Calculated properties

Ti2SiC MAX phase was studied in DFT-r2SCAN, where its bulk modulus equals 175 GPa.
Within DFT-r2SCAN, the potassium ruthenium iridium antimonide KRuIrSb2 (space group P4/nmm) is found to have a bulk modulus of 40 GPa.
the europium beryllium silicide Eu2BeSi3 (space group Fmmm) was studied in DFT-r2SCAN, where its bulk modulus equals 71 GPa.
Within DFT-r2SCAN, yttrium metaborate (YB3O6) (space group P2_1) is found to have a bulk modulus of 153 GPa.
the Y-Re-Os compound Y2ReOs3 (space group P6_3/mmc) was studied in DFT-PBE, where its bulk modulus equals 210 GPa.
Within DFT-r2SCAN, titanium carbosilicide MAX phase is found to have a bulk modulus of 193 GPa. In experiments on Ti3SiC2 (P63/mmc), the bulk modulus is 206 GPa (diamond-anvil cell XRD).
the magnesium niobium carbide Mg2Nb2C (space group P-3m1) was studied in DFT-r2SCAN, where its bulk modulus equals 98 GPa.
CeScCo4 (space group F-43m) was studied in DFT-PBE, where its bulk modulus equals 147 GPa.